Computed values

Within DFT (r2SCAN), rock salt AsGd is found to have a volume of 25.5 Å³ per atom. As measured, it has a volume of 25.08 Å³/atom (diffraction).